DFT results

With HSE06, we obtain for tetragonal Ca2OSe [P4/nmm] a calculated band gap of 3.52 eV.
Calculations on hexagonal La3MnFeS7 [P6_3] with HSE06 yield a calculated band gap of 2.32 eV.
Calculations on rhombohedral PdTe [R-3m] with HSE06 yield a calculated band gap of 0.00 eV. When PdTe (P63/mmc) is measured, the band gap is 0 eV (a metal, no gap).
With HSE06, we obtain for monoclinic NaIn2MoF8 [C2/m] a calculated band gap of 3.37 eV.
With HSE06, we obtain for monoclinic NaGa(SO4)2 [C2/m] a calculated band gap of 6.57 eV.
With HSE06, we obtain for monoclinic Ba2CeUAs4 [P2/m] a calculated band gap of 0.11 eV.
With r²SCAN, we obtain for V3Sb2S6 [P63/mcm] a calculated band gap of 0.00 eV.
With HSE06, we obtain for trigonal NaBaMoF6 [P312] a calculated band gap of 4.40 eV.
With r²SCAN+rVV10, we obtain for trigonal CsCaNpCl6 [P-31c] a calculated band gap of 1.99 eV.
Calculations on FeTeS [Pmn21] with r²SCAN yield a calculated band gap of 0.70 eV.
With HSE06, we obtain for monoclinic RbC3O3 [C2/m] a calculated band gap of 1.55 eV.
Calculations on monoclinic Cu2MgV2O8 [C2/m] with HSE06 yield a calculated band gap of 3.66 eV.